First-principles data

crystal; space group; system; theory; remark; result; measured
OsPdAs; F-43m; -; optB86b-vdW; -; volume 16.1 Å³/atom; -
MgSc₂In; P4/mmm; -; HSE06; -; "elastic constant C13 49.40 GPa; elastic constant C33 93.00 GPa; elastic constant C44 61.61 GPa; Poisson's ratio (Hill average) 0.221; longitudinal speed of sound in a polycrystal 5.351 km/s; transverse speed of sound in a polycrystal 3.201 km/s"; -
Ba₂Er₂O₅; C2/m; +1.5% biaxial strain in the (010) plane; PBEsol; -; "longest distance from O to its first shell of neighbours 3.098 Å; strain normal to the (010) plane -1.655 %"; -
K₂ThAu₂Te₄; C2/m; -; MS0; -; calculated smallest direct gap 0.803 eV; -
SrHN; I4mm; -; WC; -; calculated smallest direct gap 1.734 eV; -
Ta₂Ru₃In; P4/mmm; -; r2SCAN; -; formation energy -0.40 eV/atom; -
L12 Ni3Sn; Pm-3m; -0.8% uniaxial strain along [001]; HSE06; -; calculated band gap 0.00 eV; unstrained Ni3Sn (P63/mmc): band gap 0 eV (a metal, no gap)
ZrMo₂N₃; P4/nmm; -; HISS; -; volume 10.4 Å³/atom; -
HfMnAu₄; C2/m; -; r2SCAN; -; lowest optical phonon at the zone centre (negative if imaginary) 65.47 cm⁻¹; -
KS₈; I4̄m2; -; MS-B86bl; -; volume 36.2 Å³/atom; -
Cs₂HgSe; Fm3̄m; -; PBEsol; -; volume 37.5 Å³/atom; -
stannite copper zinc tin selenide; -; -0.8% uniaxial strain along [110]; PBEsol; -; mean transverse strain 0.262 %; -
AlBP₂; P4̄m2; +1% biaxial strain in the (001) plane; PET-OMAD-S (machine-learned potential); -; volume 15.9 Å³/atom; -
Zn₂SiGeSe₆; R3; -; DD-r²SCANH; -; calculated band gap 1.06 eV; -
CsKOsO₄; I4̄; -; MACE-MPA-0 (machine-learned potential); without LO-TO splitting; highest zone-center phonon 859 cm-1; -
9R-ZnS; R3m; -; SevenNet-l3i5+D3(BJ) (machine-learned potential); -; volume 19.5 Å³/atom; ZnS (8-layer polytype, P63mc): volume 19.71 Å³/atom (diffraction)